Task: estimate the r2SCAN meta-GGA result for ThCm2O5 (R-3m).
Answer: energy of formation -3.74 eV per atom

Q: What does r2SCAN meta-GGA give for Ba5CoMn3O11 (barium cobalt manganese oxide) (R3m, no. 160)?
A: The energy of formation is -2.40 eV per atom.

Q: What does r2SCAN+U give for Na4Ni3F12 (sodium nickel fluoride) (R-3, no. 148) (remark: the magnetic order is undecided)?
A: The largest atomic moment is 1.75 μB, the magnetisation is 0.21 T and the lead of parallel spins over the best other order is 0.0 meV per magnetic atom.

Q: What does DFT (PBE) give for YHBr2 (P63/mmc)?
A: The volume is 25.7 Å³ per atom.

Q: What does r2SCAN+rVV10 give for Sr2HfSe4 (Pbam)?
A: The density is 5.70 g/cm³, the energy above competing phases is 38 meV/atom and the cohesive energy is 5.04 eV/atom.

Task: estimate the r2SCAN+rVV10 result for BiCdO2I (P21/m).
Answer: density 7.30 g/cm³, energy above competing phases -4 meV/atom and cohesive energy 3.40 eV/atom

Q: What does r2SCAN meta-GGA give for CaFeNiAs2 (calcium iron nickel arsenide) (I-4m2, no. 119)?
A: The net moment is 0.00 μB per atom.
Experimentally, CaFeNiAs2 (alloy, I4/mmm) has a saturation moment per atom of 0.04 μB (1.8 K, SQUID magnetization isotherm).

Q: What does r2SCAN meta-GGA give for LuBiF6 (lutetium bismuth fluoride) (P-6m2, no. 187)?
A: The volume is 12.0 Å³ per atom.

Task: estimate the r2SCAN meta-GGA result for kusachiite (copper bismuthate).
Answer: largest atomic moment 0.62 μB, magnetisation 0.00 T and lead of parallel spins over the best other order -11 meV per magnetic atom
In the lab, it shows an ordered moment of 0.85 μB (for Cu, by neutron diffraction).

Q: What does r2SCAN meta-GGA give for CaCu5-type lanthanum pentanickel?
A: The volume is 14.0 Å³ per atom.
In the lab, LaNi5 (P6/mmm) shows a volume of 14.42 Å³/atom (diffraction).

Task: estimate the r2SCAN meta-GGA result for tantalum dinitride (I4/mcm, no. 140).
Answer: net moment 0.00 μB per atom

Q: What does HSE06+D3 give for NbS2I2 (C2/m, no. 12)?
A: The volume is 26.9 Å³ per atom.

Q: What does r2SCAN+rVV10 give for FeNiSi (iron nickel silicide) (P6_3/mmc, no. 194)?
A: The density is 7.13 g/cm³, the cohesive energy is 5.24 eV/atom and the states at Fermi level is 0.485 per eV per atom.

Q: What does r2SCAN+rVV10 give for indium monosulfide (I4/mcm, no. 140)?
A: The volume is 24.8 Å³ per atom.
Measurements on InS (Pnnm) find a volume of 23.29 Å³/atom (diffraction).

Task: estimate the r2SCAN meta-GGA result for CaGeN2 (Pna2_1, no. 33).
Answer: energy of formation -0.79 eV per atom

Task: estimate the r2SCAN meta-GGA result for Hg2Pt3O8 (C2/m) (no spin).
Answer: calculated least direct gap 0.98 eV

Q: What does r2SCAN meta-GGA give for YCoGa2 (Cmmm)?
A: The net moment is 0.00 μB per atom.

Task: estimate the r2SCAN+D4 result for C6H4O2S2 (P-1).
Answer: net moment 0.00 μB per atom

Q: What does r2SCAN meta-GGA give for Ti8NbC (titanium niobium carbide) (R-3m, no. 166)?
A: The volume is 16.3 Å³ per atom.

Q: What does r2SCAN+rVV10 give for Ba7O4I6 (C2/m, no. 12)?
A: The density is 4.87 g/cm³, the energy above competing phases is 141 meV/atom and the cohesive energy is 4.50 eV/atom.

Task: estimate the r2SCAN meta-GGA result for ScIr2C2 (P-3m1).
Answer: bulk modulus 235 GPa

Task: estimate the r2SCAN meta-GGA result for LuYTaVO8 (C2, no. 5).
Answer: density 7.28 g/cm³, energy above competing phases 28 meV/atom and cohesive energy 7.03 eV/atom

Q: What does HSE06 hybrid DFT give for NaCaLa2Sb3 (sodium calcium lanthanum antimonide) (Cc, no. 9)?
A: The calculated band gap is 0.62 eV.

Task: estimate the r2SCAN meta-GGA result for intermetallic SrNiPt (Imma, no. 74).
Answer: volume 18.3 Å³ per atom

Task: estimate the HSE06 hybrid DFT result for AgCd2GaO4 (silver cadmium gallium oxide) (I-42m, no. 121).
Answer: calculated least direct gap 1.26 eV, density 6.47 g/cm³ and energy above competing phases 28 meV/atom

Q: What does r2SCAN meta-GGA give for AgVWO6 (silver vanadium tungsten oxide) (Cm, no. 8)?
A: The density is 6.25 g/cm³, the energy above competing phases is 22 meV/atom and the cohesive energy is 5.65 eV/atom.

Task: estimate the r2SCAN+rVV10 result for Sr3Mn2ZnP4 (strontium manganese zinc phosphide) (P3m1, no. 156).
Answer: net moment 0.00 μB per atom

Q: What does DFT (PBE) give for TiCrGe (titanium chromium germanide) (P-62m, no. 189)?
A: The volume is 14.6 Å³ per atom.

Q: What does derived from the filling of voids (a learned potential's choice of filling) give for LiTi2O4 (lithium titanium oxide) (Imm2, no. 44) (element: Li)?
A: The capacity on filling it with Li is 154 mAh/g.

Task: estimate the DFT (PBE) result for intermetallic YNi2Al3 (P6/mmm, no. 191).
Answer: volume 16.0 Å³ per atom

Q: What does DFT (PBE) give for vacancy-ordered double perovskite cesium hexabromotellurate (Fm-3m, no. 225)?
A: The energy of formation is -1.11 eV per atom.

Task: estimate the r2SCAN meta-GGA result for intermetallic FeNiAl2 (P4/mmm, no. 123).
Answer: net moment 0.00 μB per atom